| formula | symmetry | system | method | result | lab value |
|---|---|---|---|---|---|
| Zn$_{2}$MgO$_{3}$ | I$\bar{4}$m2 | +3% uniaxial deformation along [001] | PBEsol | a-axis lattice constant 3.198 angstrom; c-axis lattice parameter 13.92 angstrom; calculated density 4.737 g cm⁻³; average nearest-neighbour interatomic distance 1.973 angstrom; minimum first-shell coordination distance d$_{min}$ of O 1.969 angstrom; longest O–neighbour distance in the first coordination sphere 1.981 angstrom | - |
| sudburyite (PdSb) | P6$_{3}$/mmc | +1% biaxial strain parallel to (0001) | PBEsol | a-axis lattice constant 4.128 angstrom; c-axis lattice parameter 5.516 angstrom; calculated density 9.308 g cm⁻³; average nearest-neighbour interatomic distance 2.754 angstrom; minimum first-shell coordination distance d$_{min}$ of Sb 2.754 angstrom; longest Sb–neighbour distance in the first coordination sphere 2.754 angstrom | unstrained PdSb (NiAs type, P63/mmc): a = 4.078, c = 5.593 Å (298 K); unstrained PdSb (sudburyite, P63/mmc): density = 9.37 g/cm³ |
| MgCNi$_{3}$ | Pm$\bar{3}$m | - | PBEsol | a-axis lattice constant 3.772 angstrom; calculated density 6.571 g cm⁻³; average nearest-neighbour interatomic distance 2.042 angstrom; minimum first-shell coordination distance d$_{min}$ of Mg 2.667 angstrom; longest Mg–neighbour distance in the first coordination sphere 2.667 angstrom | a = 3.812 Å (powder) |
| NaSbF6 | Fm-3m | at 3 GPa | r2SCAN | a-axis lattice constant 8.058 angstrom; calculated density 3.285 g cm⁻³; average nearest-neighbour interatomic distance 1.915 angstrom; minimum first-shell coordination distance d$_{min}$ of F 1.882 angstrom; longest F–neighbour distance in the first coordination sphere 1.882 angstrom | NaSbF6 (NaSbF6 type, cubic, Fm-3m) at ambient pressure: a = 8.184 Å |
| fluorite-type Ga$_{2}$Pt | Fm$\bar{3}$m | 6 GPa | PBEsol | a-axis lattice constant 5.842 angstrom; calculated density 11.14 g cm⁻³; average nearest-neighbour interatomic distance 2.530 angstrom; minimum first-shell coordination distance d$_{min}$ of Ga 2.530 angstrom; longest Ga–neighbour distance in the first coordination sphere 2.530 angstrom; relative volume change -4.006 % | Ga2Pt (fluorite, Fm-3m) at ambient pressure: a = 5.92 Å (298 K) |
| AlB$_{3}$N$_{4}$ | P$\bar{4}$3m | - | PBEsol | a-axis lattice constant 3.819 angstrom; calculated density 3.442 g cm⁻³; average nearest-neighbour interatomic distance 1.637 angstrom | - |
| rock-salt BaS | Fm$\bar{3}$m | - | r2SCAN | a-axis lattice constant 6.422 angstrom; calculated density 4.249 g cm⁻³; average nearest-neighbour interatomic distance 3.211 angstrom | a = 6.388 Å (cubic, 298 K), density = 4.25 g/cm³ (cubic, 298 K) |
| ordered Sc$_{0.5}$Al$_{0.5}$N | R$\bar{3}$m | - | PBEsol | a-axis lattice constant 3.032 angstrom; c-axis lattice parameter 14.68 angstrom; calculated density 4.261 g cm⁻³; average nearest-neighbour interatomic distance 2.111 angstrom; minimum first-shell coordination distance d$_{min}$ of Sc 2.189 angstrom; longest Sc–neighbour distance in the first coordination sphere 2.189 angstrom | - |
| AlLaGe | I4$_{1}$md | 1.5 GPa | PBEsol | a-axis lattice constant 4.279 angstrom; c-axis lattice parameter 14.68 angstrom; calculated density 5.895 g cm⁻³; average nearest-neighbour interatomic distance 2.712 angstrom; minimum first-shell coordination distance d$_{min}$ of Al 2.445 angstrom; longest Al–neighbour distance in the first coordination sphere 2.465 angstrom | AlLaGe (tetragonal, ordered alpha-ThSi2 derivative, I41md) at ambient pressure: a = 4.339, c = 14.821 Å (single crystal, 300 K, powder XRD) |
| alpha-Zr | - | -1% biaxial strain parallel to (0001) | PBEsol | a-axis lattice constant 3.150 angstrom; c-axis lattice parameter 5.171 angstrom; calculated density 6.819 g cm⁻³; average nearest-neighbour interatomic distance 3.150 angstrom; minimum first-shell coordination distance d$_{min}$ of Zr 3.150 angstrom; longest Zr–neighbour distance in the first coordination sphere 3.161 angstrom | unstrained Zr (hcp, P63/mmc): density = 6506 kg/m³; unstrained Zr (hexagonal, P63/mmc): a = 3.23, c = 5.13 Å |
| HfSiC$_{2}$ | R3m | - | r2SCAN | a-axis lattice constant 3.299 angstrom; c-axis lattice parameter 16.68 angstrom; calculated density 7.309 g cm⁻³; average nearest-neighbour interatomic distance 1.965 angstrom; minimum first-shell coordination distance d$_{min}$ of Hf 2.096 angstrom; longest Hf–neighbour distance in the first coordination sphere 2.213 angstrom | - |
| tetragonal PbTiO3 | P4mm | at 10 GPa | PBEsol | a-axis lattice constant 3.847 angstrom; calculated density 8.695 g cm⁻³; average nearest-neighbour interatomic distance 2.014 angstrom; minimum first-shell coordination distance d$_{min}$ of O 1.821 angstrom; longest O–neighbour distance in the first coordination sphere 1.933 angstrom | PbTiO3 (P4mm) at ambient pressure: density = 7.9 g/cm³ (single crystal); PbTiO3 (P4mm) at ambient pressure: a = 3.9, c = 4.151 Å (diffraction) |
| zinc-blende AlAs | F-43m | - | PBEsol | a-axis lattice constant 5.679 angstrom; calculated density 3.695 g cm⁻³; average nearest-neighbour interatomic distance 2.459 angstrom; minimum first-shell coordination distance d$_{min}$ of Al 2.459 angstrom; longest Al–neighbour distance in the first coordination sphere 2.459 angstrom | a = 5.66 Å (cubic, single crystal, 300 K), density = 3.76 g/cm³ (cubic, 300 K) |
| SnPb$_{2}$S$_{3}$ | P$\bar{3}$m1 | - | PBEsol | a-axis lattice constant 4.136 angstrom; c-axis lattice parameter 10.13 angstrom; calculated density 6.960 g cm⁻³; average nearest-neighbour interatomic distance 2.913 angstrom | - |
| cubic BAs | - | +2.4% biaxial strain parallel to (111) | PBEsol | a-axis lattice constant 4.842 angstrom; calculated density 5.018 g cm⁻³; average nearest-neighbour interatomic distance 2.070 angstrom; minimum first-shell coordination distance d$_{min}$ of B 2.070 angstrom; longest B–neighbour distance in the first coordination sphere 2.106 angstrom; strain perpendicular to the (111) plane -0.560 % | unstrained BAs (F-43m): a = 4.777 Å; unstrained BAs (zincblende, F-43m): density = 5.22 g/cm³ (300 K) |
| hcp Mg | - | - | PBEsol | a-axis lattice constant 3.175 angstrom; c-axis lattice parameter 5.153 angstrom; calculated density 1.794 g cm⁻³; average nearest-neighbour interatomic distance 3.162 angstrom; mean separation ⟨d⟩ between magnesium and its 12 closest neighbors 3.169 angstrom | a = 3.2, c = 5.2 Å, density = 1730 kg/m³, or 1.73 g/cm³ (298 K) |
| zinc-blende GaSb | - | +1.5% uniaxial deformation along [111] | PBEsol | a-axis lattice constant 6.128 angstrom; calculated density 5.529 g cm⁻³; average nearest-neighbour interatomic distance 2.649 angstrom; minimum first-shell coordination distance d$_{min}$ of Sb 2.649 angstrom; longest Sb–neighbour distance in the first coordination sphere 2.667 angstrom; ⟨ε$_{⊥}$⟩ -0.286 % | unstrained GaSb (F-43m): density = 5.6137 g/cm³ (single crystal, 298 K); unstrained GaSb (zincblende, F-43m): a = 6.096 Å (298 K) |
| magnesite (MgCO3) | R-3c | at 3 GPa | PBEsol | a-axis lattice constant 4.621 angstrom; c-axis lattice parameter 14.68 angstrom; calculated density 3.095 g cm⁻³; average nearest-neighbour interatomic distance 1.448 angstrom; minimum first-shell coordination distance d$_{min}$ of C 1.290 angstrom; longest C–neighbour distance in the first coordination sphere 1.290 angstrom | MgCO3 (magnesite, R-3c) at ambient pressure: a = 4.633, c = 15.016 Å (synthetic), density = 3.037 g/cm³ (given as specific gravity) |
| ZrHf$_{2}$CN$_{2}$ | P3m1 | - | r2SCAN | a-axis lattice constant 3.248 angstrom; c-axis lattice parameter 7.946 angstrom; calculated density 11.17 g cm⁻³; average nearest-neighbour interatomic distance 2.259 angstrom | - |
| δ-Ni$_{2}$Al$_{3}$ | - | - | PBEsol | a-axis lattice constant 3.998 angstrom; c-axis lattice parameter 4.872 angstrom; calculated density 4.884 g cm⁻³; average nearest-neighbour interatomic distance 2.419 angstrom; minimum first-shell coordination distance d$_{min}$ of Ni 2.415 angstrom; longest Ni–neighbour distance in the first coordination sphere 2.709 angstrom | a = 4.04 Å (δ, hP5), density = 4.76 g/cm³ (hexagonal) |
| rock-salt ZrC | - | 4 GPa | PBEsol | a-axis lattice constant 4.644 angstrom; calculated density 6.847 g cm⁻³; average nearest-neighbour interatomic distance 2.322 angstrom; minimum first-shell coordination distance d$_{min}$ of C 2.322 angstrom; longest C–neighbour distance in the first coordination sphere 2.322 angstrom; relative volume change -1.620 % | ZrC (cubic, Fm-3m) at ambient pressure: density = 6.56 g/cm³ (theoretical); ZrC (fcc, Fm-3m) at ambient pressure: a = 4.699 Å (arc-melted, 14.0 wt% C overall (excess carbon), <0.4 wt% O) |
| rock-salt NaCl | Fm-3m | - | PBEsol | a-axis lattice constant 5.589 angstrom; calculated density 2.224 g cm⁻³; average nearest-neighbour interatomic distance 2.794 angstrom; minimum first-shell coordination distance d$_{min}$ of Na 2.794 angstrom; longest Na–neighbour distance in the first coordination sphere 2.794 angstrom | a = 5.64 Å, density = 2.17 g/cm³ (rock salt) |
| HfSiS | P4/nmm | - | PBEsol | a-axis lattice constant 3.498 angstrom; c-axis lattice parameter 7.920 angstrom; calculated density 8.177 g cm⁻³; average nearest-neighbour interatomic distance 2.574 angstrom | a = 3.52, c = 8 Å (diffraction) |
| Au$_{2}$S | Pn$\bar{3}$m | 4 GPa | r2SCAN | a-axis lattice constant 5.197 angstrom; calculated density 10.08 g cm⁻³; average nearest-neighbour interatomic distance 2.251 angstrom; minimum first-shell coordination distance d$_{min}$ of S 2.251 angstrom; longest S–neighbour distance in the first coordination sphere 2.251 angstrom; relative volume change -4.405 % | Au2S (Pn-3m) at ambient pressure: a = 5.021 Å (diffraction); Au2S (cubic, Pn-3m) at ambient pressure: density = 11 g/cm³ (298 K) |
| zinc-blende GaAs | - | -3% biaxial strain parallel to (111) | PBEsol | a-axis lattice constant 5.579 angstrom; calculated density 5.542 g cm⁻³; average nearest-neighbour interatomic distance 2.407 angstrom; minimum first-shell coordination distance d$_{min}$ of Ga 2.407 angstrom; longest Ga–neighbour distance in the first coordination sphere 2.444 angstrom | unstrained GaAs (F-43m): a = 5.65 Å (300 K), density = 5.32 g/cm³ (semi-insulating) |
| AlBaGeH | P3m1 | - | PBEsol | a-axis lattice constant 4.330 angstrom; c-axis lattice parameter 5.100 angstrom; calculated density 4.771 g cm⁻³; average nearest-neighbour interatomic distance 2.148 angstrom; minimum first-shell coordination distance d$_{min}$ of Al 1.741 angstrom; longest Al–neighbour distance in the first coordination sphere 1.741 angstrom | a = 4.345 Å (powder diffraction) |
| IrRu$_{2}$Nb | P4/mmm | - | PBEsol | a-axis lattice constant 3.864 angstrom; c-axis lattice parameter 3.852 angstrom; calculated density 14.07 g cm⁻³; average nearest-neighbour interatomic distance 2.728 angstrom | - |
| PtMo$_{2}$Ti | P4$_{2}$/mmc | - | r2SCAN | a-axis lattice constant 4.999 angstrom; c-axis lattice parameter 4.982 angstrom; calculated density 11.60 g cm⁻³; average nearest-neighbour interatomic distance 2.563 angstrom | - |
| fcc Ag | - | 4.5 GPa | PBEsol | a-axis lattice constant 4.006 angstrom; calculated density 11.14 g cm⁻³; average nearest-neighbour interatomic distance 2.833 angstrom; minimum first-shell coordination distance d$_{min}$ of Ag 2.833 angstrom; longest Ag–neighbour distance in the first coordination sphere 2.833 angstrom; relative volume change -3.377 % | Ag (Fm-3m) at ambient pressure: density = 10.5 g/cm³ (pure); Ag (fcc, Fm-3m) at ambient pressure: a = 4.09 Å |
| AlScYN$_{3}$ | P3m1 | - | PBEsol | a-axis lattice constant 3.180 angstrom; c-axis lattice parameter 7.701 angstrom; calculated density 4.996 g cm⁻³; average nearest-neighbour interatomic distance 2.209 angstrom; minimum first-shell coordination distance d$_{min}$ of N 2.141 angstrom; longest N–neighbour distance in the first coordination sphere 2.341 angstrom | - |
| InNa | Fd$\bar{3}$m | - | PBEsol | a-axis lattice constant 7.312 angstrom; calculated density 4.683 g cm⁻³; average nearest-neighbour interatomic distance 3.166 angstrom | a = 7.312 Å (NaTl type (B32)), density = 4.7 g/cm³ (B32) |
| AuScGe | P6$_{3}$mc | -4.5% biaxial strain parallel to (0001) | PBEsol | a-axis lattice constant 4.116 angstrom; c-axis lattice parameter 7.093 angstrom; calculated density 10.04 g cm⁻³; average nearest-neighbour interatomic distance 2.577 angstrom; minimum first-shell coordination distance d$_{min}$ of Ge 2.491 angstrom; longest Ge–neighbour distance in the first coordination sphere 3.213 angstrom | unstrained AuScGe (P63mc): a = 4.308 Å (Guinier powder X-ray diffraction) |